F3 O3 P1 Te1 in P21/c, monoclinic was studied in DFT (r2SCAN), where its theoretical minimum direct energy gap equals 5.15 eV.

Ca2CrWO6 in P21/c was studied in r²SCAN+U, where its theoretical minimum direct energy gap equals 1.09 eV.

Cl2 Zr1 in Pnma, orthorhombic was studied in hybrid DFT (HSE06), where its theoretical minimum direct energy gap equals 1.02 eV.

As2 Ca1 Mg2 in P-3m1, trigonal was studied in r²SCAN+rVV10, where its theoretical minimum direct energy gap equals 2.35 eV.

Au2O3 in Fdd2 was studied in hybrid DFT (HSE06), where its theoretical minimum direct energy gap equals 2.81 eV.

Within DFT (r2SCAN), Ba1 Cu1 Gd1 Se1 Te2 in Cmcm, orthorhombic is found to have a theoretical minimum direct energy gap of 1.31 eV.

Cu1 O4 S1 in Cmcm, orthorhombic was studied in DFT (r2SCAN), where its theoretical minimum direct energy gap equals 0.80 eV.

Within HSEsol, S2 Tl1 Y1 in R-3m, rhombohedral is found to have a theoretical minimum direct energy gap of 3.12 eV, a calculated density of 5.87 g/cm3 and an energy relative to competing phases of -26 meV/atom.

O3 Pb1 Sn1 in P6322, hexagonal was studied in hybrid DFT (HSE06), where its theoretical minimum direct energy gap equals 4.22 eV. In the lab, O3 Pb1 Sn1 (Fd-3m) shows a band gap of 2.8 eV (powder, UV-vis diffuse reflectance).

Ag1 F3 Zn1 in P4/mmm, tetragonal (NM calculation) was studied in r²SCAN+U, where its theoretical minimum direct energy gap equals 1.67 eV.

Within hybrid DFT (HSE06), Au1 Br6 Lu1 Rb2 in I4/mmm, tetragonal is found to have a theoretical minimum direct energy gap of 3.36 eV.

Within DFT (r2SCAN), LiAlO2 in P2/m is found to have a theoretical minimum direct energy gap of 6.21 eV.

Within HSEsol, ordered MgGe0.5Si0.5As2 in I-4, tetragonal is found to have a theoretical minimum direct energy gap of 1.79 eV, a calculated density of 3.96 g/cm3 and an energy relative to competing phases of 6 meV/atom.

Within hybrid DFT (HSE06), Au1 Te1 Tl1 in P213, cubic is found to have a theoretical minimum direct energy gap of 1.36 eV.

Within HSE06+D3, NaSbS2 in Fdd2 is found to have a theoretical minimum direct energy gap of 1.55 eV, a calculated density of 3.96 g/cm3 and an energy relative to competing phases of 15 meV/atom. Measurements on NaSbS2 (alloy, Fm-3m) find a smallest direct gap of 2.0 eV (film, optical absorption). Measurements on NaSbS2 (β, NaCl type, high-temperature modification, Fm-3m) find a density of 3.6 g/cm³ (X-ray density).

Ca1 Te2 Th1 in P63/mmc, hexagonal was studied in HSEsol, where its theoretical minimum direct energy gap equals 0.43 eV and its calculated density equals 7.21 g/cm3.